{"compound": "brookite TiO2", "space_group": "Pbca", "system": "-2% uniaxial strain along [001]", "method": "PET-OMAD-S (machine-learned potential)", "volume per atom [A^3/atom]": 10.6, "experimental value": "unstrained TiO2 (Pbca): volume = 10.72 Å³/atom (diffraction)"}
{"compound": "wurtzite AlSb", "system": "under uniaxial strain of -0.75% in the [0001] direction", "method": "r²SCAN+D3(BJ)", "volume per atom [A^3/atom]": 28.8, "experimental value": "unstrained AlSb (F-43m): volume = 28.86 Å³/atom (diffraction)"}
{"compound": "TiWGe2Si2", "space_group": "C2", "method": "GGA-PBE", "volume per atom [A^3/atom]": 15.0}
{"compound": "CaPbHfTiO6", "space_group": "Pm", "method": "LAK", "remark": "doubtful: the cells may differ in a second way, such as a distortion that only some of them made, so their differences needn't come from the stated change", "volume per atom [A^3/atom]": 13.7}